Calculated properties

We ran r2SCAN+rVV10 on HgBiSb (R3m) and found that its net magnetization is 0.00 μB/atom.
We ran r2SCAN+rVV10 on orthorhombic nickel monogermanide (Pnma) and found that its heat of formation is -0.28 eV/atom.
We ran DFT (r2SCAN) on SrLaO2(O2) (Cm) (remark: the magnetic order is undecided) and found that its maximum local moment m_max is 0.31 μB, its magnetization is 0.12 T and its energy change from FM to the most stable non-FM ordering is 0.0 meV per magnetic atom.
When Fe2Al3 (I4/mmm) is calculated with DFT (r2SCAN), the heat of formation is -0.20 eV/atom.
We ran DFT (r2SCAN) on zinc molybdenum oxide (P2/c) and found that its ε_elec from r2SCAN is 5.54.
When NpCuPO (P4/nmm) is calculated with DFT (r2SCAN), the atomic volume is 14.8 A^3/atom. Measurements on NpCuPO (P4/nmm) find a volume of 14.57 Å³/atom (100 K, diffraction).
We ran HSE06, on the structure from r2SCAN+U, of the electrons alone, at long wavelengths on Y3WO7 (Cmcm) and found that its optical birefringence is 0.039 and its refractive index is 2.049.
When YMoN2 (P-1) is calculated with DFT (r2SCAN), the shear modulus is 147 GPa and the E is 364 GPa.
When MgCdZn2O4 (I-42m) is calculated with DFT (r2SCAN), the LTC in the direction of easiest heat flow at room temperature from the phonon Boltzmann equation at the r2SCAN level is 15.46 W m⁻¹ K⁻¹.
We ran r2SCAN+rVV10 on the In5As3Se3(1 1 0) surface (Pmm2) and found that its E_surf is 0.68 J/m^2.
When the RuIr3O8(2 1 1) surface (Immm) is calculated with DFT (r2SCAN), the electron work function is 5.32 eV.
When Fe6Co (R-3m) is calculated with DFT (r2SCAN), the median-to-maximum ratio of the plasma frequencies along the three principal axes is 1, the solar absorptivity of a planar surface is 39 %, the visible light transmittance of a film 10 nm thick is 23 %, the plasmonic quality factor −ε1/ε2 at 633 nm is 0.08, the power reflection coefficient at 633 nm is 55 % and the polarization contrast in reflectance at 633 nm is 0 points.